Q: What does Stillinger-Weber (force field) give for zinc telluride?
A: The shear modulus (Hill average) is 19.99 GPa, the Young's modulus (Hill average) is 53.04 GPa, the elastic constant C11 is 72.97 GPa, the elastic constant C12 is 40.18 GPa and the elastic constant C44 is 22.81 GPa.
Measurements on it find a shear modulus of 23.4 GPa, a Young's modulus of 61.1 GPa, a C11 of 71.3 GPa (cubic), a C12 of 40.78 GPa (cubic, single crystal, 298 K, constant E) and a C44 of 31.1 GPa (cubic, single crystal, 298 K).

Q: What does DFT-LDA give for CdZn3Te4 (space group P-43m)?
A: The shear modulus (Hill average) is 20.51 GPa, the Young's modulus (Hill average) is 54.91 GPa, the elastic constant C11 is 74.35 GPa, the elastic constant C12 is 47.68 GPa and the elastic constant C44 is 27.38 GPa.

Q: What does PET-OMat-S (machine-learned potential) give for monoclinic In₅AlN₄P₂ (space group #8)?
A: The shear modulus (Hill average) is 43.43 GPa, the Young's modulus (Hill average) is 112.8 GPa, the Poisson's ratio (Hill average) is 0.299, the Vickers hardness (empirical estimate) is 6.558 GPa, the longitudinal speed of sound in a polycrystal is 5.230 km/s and the transverse speed of sound in a polycrystal is 2.800 km/s.

Q: What does rVV10 give for monoclinic zinc tungsten oxide?
A: The shear modulus (Hill average) is 48.65 GPa, the Young's modulus (Hill average) is 131.3 GPa, the Poisson's ratio (Hill average) is 0.350, the longitudinal speed of sound in a polycrystal is 5.260 km/s and the transverse speed of sound in a polycrystal is 2.530 km/s.

Q: What does MACE-MPA-0 (machine-learned potential) give for orthorhombic Ba₂AsVO₆ (space group #38)?
A: The shear modulus (Hill average) is 26.13 GPa and the Young's modulus (Hill average) is 68.80 GPa.

Q: What does r²SCAN+D3(BJ) give for Ga2AsSb (space group P-4m2) (on the lattice of In2AsSb)?
A: The shear modulus (Hill average) is 27.63 GPa, the Young's modulus (Hill average) is 56.97 GPa, the elastic constant C11 is 58.75 GPa, the elastic constant C12 is -2.71 GPa, the elastic constant C13 is 3.96 GPa and the elastic constant C33 is 54.31 GPa.

Task: estimate the SevenNet-l3i5 (machine-learned potential) result for Fe (space group Fm-3m).
Answer: shear modulus (Hill average) 68.87 GPa, Young's modulus (Hill average) 174.2 GPa, elastic constant C11 139.8 GPa, elastic constant C12 114.8 GPa, elastic constant C44 174.4 GPa and Poisson's ratio (Hill average) 0.264
Measurements on Fe (Im-3m) find a shear modulus of 82 GPa (polycrystal, electrolytic) and a Young's modulus of 197 GPa (298 K). Measurements on Fe (α, Im-3m) find a Poisson's ratio of 0.28 (293 K).

Q: What does PET-OMat-S (machine-learned potential) give for monoclinic In₄As₃Sb (space group #7)?
A: The shear modulus (Hill average) is 23.09 GPa, the Young's modulus (Hill average) is 59.01 GPa, the highest zone-centre vibration of the computed cell is 205.6 cm⁻¹ and the energy relative to the I-42m order is 1.173 meV/atom.

Q: What does DFT-LDA give for zinc-blende SiGe?
A: The shear modulus (Hill average) is 62.25 GPa, the Young's modulus (Hill average) is 150.4 GPa, the elastic constant C11 is 148.4 GPa, the elastic constant C12 is 54.49 GPa and the elastic constant C44 is 75.16 GPa.

Q: What does SevenNet-l3i5 (machine-learned potential) give for Ag3Bi2SbTe6 (space group P-3m1)?
A: The shear modulus (Hill average) is 16.98 GPa, the Young's modulus (Hill average) is 45.52 GPa, the elastic constant C11 is 72.43 GPa, the elastic constant C12 is 34.72 GPa, the elastic constant C13 is 37.98 GPa and the elastic constant C33 is 61.57 GPa.

Q: What does PET-OMat-S (machine-learned potential) give for monoclinic Pt₄SiGe₃ (space group #6)?
A: The shear modulus (Hill average) is 46.20 GPa and the Young's modulus (Hill average) is 125.6 GPa.

Q: What does PET-OMat-S (machine-learned potential) give for tetragonal zirconium niobium oxide (ZrNbO₄) (space group #115)?
A: The shear modulus (Hill average) is 66.07 GPa, the Young's modulus (Hill average) is 174.6 GPa, the elastic constant C11 is 338.2 GPa, the elastic constant C12 is 195.0 GPa, the elastic constant C13 is 60.48 GPa and the elastic constant C33 is 234.1 GPa.

Q: What does PET-MAD-S 1.6 (machine-learned potential) give for trigonal InGa₂P₂Sb (space group #156)?
A: The shear modulus (Hill average) is 30.08 GPa, the Young's modulus (Hill average) is 77.18 GPa, the elastic constant C11 is 95.17 GPa, the elastic constant C12 is 36.11 GPa, the elastic constant C13 is 36.08 GPa and the elastic constant C33 is 131.7 GPa.

Task: estimate the DFT (PBE) result for rhombohedral gallium aluminum antimonide (GaAlSb₂) (space group #160).
Answer: shear modulus (Hill average) 28.88 GPa, Young's modulus (Hill average) 71.93 GPa, elastic constant C11 90.34 GPa, elastic constant C12 27.95 GPa and elastic constant C13 22.80 GPa

Task: estimate the PBEsol+D3 result for monoclinic calcium cadmium chloride (CaCdCl₄) (space group #12).
Answer: shear modulus (Hill average) 12.88 GPa and Young's modulus (Hill average) 33.94 GPa

Q: What does MACE-MPA-0 (machine-learned potential) give for trigonal vanadium cobalt nickel silicide (V₃Co₂NiSi₃) (space group #156)?
A: The shear modulus (Hill average) is 52.25 GPa, the Young's modulus (Hill average) is 139.4 GPa, the elastic constant C11 is 201.4 GPa, the elastic constant C12 is 105.8 GPa, the elastic constant C13 is 105.1 GPa and the elastic constant C33 is 224.1 GPa.

Q: What does DFT (PBEsol) give for Mg3SeTe2 (space group I-4m2)?
A: The shear modulus (Hill average) is 12.43 GPa, the Young's modulus (Hill average) is 33.74 GPa, the elastic constant C11 is 60.63 GPa, the elastic constant C12 is 24.56 GPa and the elastic constant C13 is 34.59 GPa.

Q: What does DFT (PBEsol) give for orthorhombic sodium metastannate (space group #63)?
A: The shear modulus (Hill average) is 26.93 GPa, the Young's modulus (Hill average) is 70.34 GPa, the Poisson's ratio (Hill average) is 0.306, the longitudinal speed of sound in a polycrystal is 4.927 km/s and the transverse speed of sound in a polycrystal is 2.606 km/s.

Task: estimate the MACE-MPA-0 (machine-learned potential) result for cubic Li-Cd-Pb compound Li₂CdPb (space group #225).
Answer: shear modulus (Hill average) 15.26 GPa, Young's modulus (Hill average) 38.56 GPa, elastic constant C11 35.02 GPa, elastic constant C12 23.17 GPa, elastic constant C44 28.16 GPa and Poisson's ratio (Hill average) 0.263

Task: estimate the DFT-LDA result for rhombohedral Cd₂SeTe (space group #160).
Answer: shear modulus (Hill average) 14.57 GPa, Young's modulus (Hill average) 40.08 GPa and energy relative to the P-4m2 structure 3.88 meV/atom

Task: estimate the MACE-MPA-0 (machine-learned potential) result for orthorhombic cobalt ruthenium palladium silicide (Co₂RuPdSi₈) (space group #25).
Answer: shear modulus (Hill average) 22.20 GPa and Young's modulus (Hill average) 63.69 GPa

Q: What does PET-OMAD-S (machine-learned potential) give for monoclinic scandium indium nitride (ScInN₂) (space group #12)?
A: The shear modulus (Hill average) is 110.1 GPa, the Young's modulus (Hill average) is 274.6 GPa, the Poisson's ratio (Hill average) is 0.247, the longitudinal speed of sound in a polycrystal is 7.067 km/s, the transverse speed of sound in a polycrystal is 4.098 km/s and the elastic Debye temperature is 593.2 K.

Task: estimate the PET-MAD-S 1.6 (machine-learned potential) result for ZrNbN2 (space group P4/mmm).
Answer: shear modulus (Hill average) 93.65 GPa, Young's modulus (Hill average) 247.2 GPa, elastic constant C11 365.3 GPa, elastic constant C12 232.9 GPa, elastic constant C13 91.87 GPa and elastic constant C33 496.4 GPa

Q: What does PBE+D3(BJ) give for TiSSe (space group P3m1) (on the lattice of HfSSe)?
A: The shear modulus (Hill average) is 17.01 GPa, the Young's modulus (Hill average) is 36.65 GPa, the elastic constant C11 is 78.48 GPa, the elastic constant C12 is 8.68 GPa, the elastic constant C13 is -1.76 GPa and the elastic constant C33 is 12.23 GPa.

Q: What does PET-OMat-S (machine-learned potential) give for tetragonal Na₄Ca₂CS₂ (space group #123)?
A: The shear modulus (Hill average) is 14.85 GPa, the Young's modulus (Hill average) is 37.95 GPa, the elastic constant C11 is 69.38 GPa, the elastic constant C12 is 24.28 GPa, the elastic constant C13 is 15.09 GPa and the elastic constant C33 is 31.73 GPa.

Q: What does SevenNet-l3i5 (machine-learned potential) give for rhombohedral InAlAsBi (space group #160)?
A: The shear modulus (Hill average) is 14.59 GPa, the Young's modulus (Hill average) is 39.10 GPa, the elastic constant C11 is 59.34 GPa, the elastic constant C12 is 29.08 GPa, the elastic constant C13 is 29.18 GPa and the elastic constant C33 is 74.34 GPa.

Task: estimate the PET-OMat-S (machine-learned potential) result for CrCdTe2 (space group R3m).
Answer: shear modulus (Hill average) 8.16 GPa, Young's modulus (Hill average) 22.85 GPa, elastic constant C11 53.22 GPa, elastic constant C12 33.24 GPa, elastic constant C13 29.49 GPa and elastic constant C33 50.46 GPa

Q: What does PET-MAD-S 1.6 (machine-learned potential) give for orthorhombic niobium tungsten silicide (NbWSi₄) (space group #22)?
A: The shear modulus (Hill average) is 135.2 GPa and the Young's modulus (Hill average) is 327.3 GPa.

Task: estimate the AM05 result for indium(III) phosphide.
Answer: shear modulus (Hill average) 32.89 GPa, Young's modulus (Hill average) 84.38 GPa, elastic constant C11 93.51 GPa, elastic constant C12 50.30 GPa and elastic constant C44 43.60 GPa
In the lab, it shows a shear modulus of 34 GPa, a Young's modulus of 89 GPa, a C11 of 101.1 GPa (zincblende, 300 K), a C12 of 58 GPa (zincblende) and a C44 of 46 GPa (single crystal, 298 K).

Task: estimate the MACE-MPA-0+D3(BJ) (machine-learned potential) result for delta-HAlO₂ (space group #31).
Answer: shear modulus (Hill average) 142.1 GPa, Young's modulus (Hill average) 323.2 GPa and energy relative to the Pnma structure 17.78 meV/atom
Measurements on it find a shear modulus of 145.2 GPa (single crystal, Brillouin scattering).

Q: What does SevenNet-l3i5 (machine-learned potential) give for trigonal TaSi₇C₄Ge₄ (space group #156)?
A: The shear modulus (Hill average) is 16.85 GPa, the Young's modulus (Hill average) is 48.22 GPa, the elastic constant C11 is 155.7 GPa, the elastic constant C12 is 83.23 GPa, the elastic constant C13 is 99.73 GPa and the elastic constant C33 is 173.6 GPa.

Task: estimate the DFT (PBEsol) result for rhombohedral Sn₃GeO₈ (space group #148).
Answer: shear modulus (Hill average) 111.2 GPa, Young's modulus (Hill average) 285.6 GPa, elastic constant C11 386.2 GPa, elastic constant C12 161.0 GPa and elastic constant C13 119.5 GPa